{"compound": "ThGeSe", "space_group": "I4/mmm", "method": "PBEsol", "volume [Å^3/atom]": 23.3}
{"compound": "Ru (ruthenium)", "system": "-1% biaxial strain parallel to (0001)", "method": "PBEsol", "volume [Å^3/atom]": 13.1, "experimental value": "unstrained Ru (P63/mmc): volume = 13.55 Å³/atom (diffraction)"}
{"compound": "GaN (gallium nitride)", "space_group": "P-6m2", "method": "GFN1-xTB (tight binding)", "volume [Å^3/atom]": 11.7, "experimental value": "GaN (P63mc): volume = 11.52 Å³/atom (diffraction)"}
{"compound": "SnGeO4", "space_group": "P2/c", "system": "-2% biaxial strain parallel to (001)", "method": "PBE", "volume [Å^3/atom]": 10.6}
{"compound": "In6GaSbAs6", "space_group": "R3m", "method": "PET-OMat-S (machine-learned potential)", "volume [Å^3/atom]": 29.7}
{"compound": "Mg2LaNbO6", "space_group": "Fm-3m", "method": "SevenNet-l3i5 (machine-learned potential)", "volume [Å^3/atom]": 15.9}
{"compound": "Ga2InN3", "space_group": "P-3m1", "system": "ε_[11-20] = -1%, uniaxial", "method": "PBE", "volume [Å^3/atom]": 10.8}
{"compound": "MnCoNi4Al4", "space_group": "P4mm", "system": "+2% biaxial strain parallel to (001)", "method": "PBE", "volume [Å^3/atom]": 12.3}
{"compound": "Ba2SrTi3O9", "space_group": "P4/mmm", "system": "ε_[001] = -1%, uniaxial", "method": "rigid-ion Morse (force field)", "volume [Å^3/atom]": 12.5}
{"compound": "Cd2SeTe", "space_group": "R3m", "system": "+1.5% biaxial strain parallel to (0001)", "method": "vdW-DF2", "volume [Å^3/atom]": 37.0}
{"compound": "W2Nb3", "space_group": "Fmmm", "method": "PBE", "volume [Å^3/atom]": 17.3}
{"compound": "Sc2InGa3N6", "space_group": "Pm", "system": "-0.75% biaxial strain in the (010) plane", "method": "PET-OMat-S (machine-learned potential)", "volume [Å^3/atom]": 10.8}
{"compound": "LaCo3B4O12", "space_group": "R32", "method": "PBEsol", "volume [Å^3/atom]": 9.2}
{"compound": "NaCa3V4O12", "space_group": "R-3", "method": "PBE+U", "volume [Å^3/atom]": 11.2}
{"compound": "Ge7Si", "space_group": "Pmm2", "system": "-3% biaxial strain in the (100) plane", "method": "GFN1-xTB (tight binding)", "volume [Å^3/atom]": 23.3}
{"compound": "ScGaN2", "space_group": "Cm", "system": "-2.25% biaxial strain parallel to (001)", "method": "PET-OMat-S (machine-learned potential)", "volume [Å^3/atom]": 12.7}
{"compound": "pyrochlore indium germanate", "method": "PET-OMat-S (machine-learned potential)", "volume [Å^3/atom]": 11.0, "experimental value": "In2Ge2O7 (C2/m): volume = 12.54 Å³/atom (diffraction)"}
{"compound": "In2GaAlSe6", "space_group": "R3", "system": "ε_[0001] = +3%, uniaxial", "method": "CHGNet 0.3.0 (machine-learned potential)", "volume [Å^3/atom]": 24.4}
{"compound": "In2BP2As", "space_group": "P3m1", "method": "r2SCAN", "volume [Å^3/atom]": 21.8}
{"compound": "SnSi4C2Ge3", "space_group": "Cm", "system": "+2% biaxial strain parallel to (001)", "method": "r2SCAN", "volume [Å^3/atom]": 18.0}
{"compound": "ZrHfH4", "space_group": "C2/m", "method": "PBE", "volume [Å^3/atom]": 8.9}
{"compound": "HfNbO4", "space_group": "I4_1/amd", "system": "+1.5% biaxial strain parallel to (100)", "method": "PET-OMAD-S (machine-learned potential)", "volume [Å^3/atom]": 10.6}
{"compound": "MgSnN2", "space_group": "P3m1", "system": "-2% biaxial strain in the (0001) plane", "method": "MACE-MPA-0+D3(BJ) (machine-learned potential)", "volume [Å^3/atom]": 13.8}
{"compound": "MnS", "space_group": "P63/mmc", "method": "MACE-MPA-0 (machine-learned potential)", "volume [Å^3/atom]": 16.9, "experimental value": "MnS (F-43m): volume = 21.95 Å³/atom (diffraction)"}
{"compound": "PbCdSe2", "space_group": "P3m1", "method": "rev-vdW-DF2", "volume [Å^3/atom]": 28.5}
{"compound": "Na2HCl", "space_group": "R-3m", "system": "+2% biaxial strain parallel to (0001)", "method": "PET-MAD-S 1.6 (machine-learned potential)", "volume [Å^3/atom]": 19.1}
{"compound": "InS (indium monosulfide)", "space_group": "Pnnm", "method": "MACE-MPA-0 (machine-learned potential)", "remark": "doubtful: it relaxed to a cell whose proportions differ from the given one's by over 8%", "volume [Å^3/atom]": 24.9, "experimental value": "volume = 23.29 Å³/atom (diffraction)"}
{"compound": "CSi5", "space_group": "P3m1", "method": "LDA", "volume [Å^3/atom]": 16.1}
{"compound": "NbAl5", "space_group": "P6322", "method": "r2SCAN", "volume [Å^3/atom]": 16.0}
{"compound": "AuO2F6", "space_group": "P-1", "system": "+4.5% biaxial strain parallel to (001)", "method": "rev-vdW-DF2", "volume [Å^3/atom]": 13.2, "experimental value": "unstrained AuO2F6 (P-1): volume = 13.27 Å³/atom (diffraction)"}
{"compound": "ZnIn2SnO6", "space_group": "P-6m2", "method": "MACE-MPA-0 (machine-learned potential)", "volume [Å^3/atom]": 13.2}
{"compound": "LuGaPAs", "space_group": "Pmm2", "method": "PBEsol", "volume [Å^3/atom]": 25.5}